DFT results

Ag$_{2}$SbGaSe$_{4}$ (No. 5) by r2SCAN meta-GGA => lattice constant a 8.617 Å, lattice constant b 12.01 Å, lattice constant c 6.093 Å, density 5.385 g/cm³, mean distance to the nearest neighbour 2.529 Å
oxygen difluoride (OF$_{2}$) (No. 62), 6 GPa by r²SCAN+D3(BJ) (remark: doubtful) => lattice constant a 9.096 Å, lattice constant b 2.799 Å, lattice constant c 4.875 Å, density 2.889 g/cm³, mean distance to the nearest neighbour 1.412 Å, shortest distance from O to its first shell of neighbours 1.411 Å
CsNa$_{2}$TaSe$_{3}$O (No. 8), 3 GPa by HSE06 hybrid DFT => lattice constant a 8.872 Å, lattice constant b 10.03 Å, lattice constant c 5.697 Å, density 4.913 g/cm³, mean distance to the nearest neighbour 2.331 Å, shortest distance from O to its first shell of neighbours 1.780 Å
B19 TiPt (Pmma), -1% biaxial strain in the (100) plane by r2SCAN meta-GGA => lattice constant a 4.645 Å, lattice constant b 2.736 Å, lattice constant c 4.808 Å, density 13.21 g/cm³, mean distance to the nearest neighbour 2.728 Å, shortest distance from Pt to its first shell of neighbours 2.728 Å; vs expt.: TiPt (Pmma): a = 4.592, b = 2.761, c = 4.838 Å (powder, on the paper's own axes)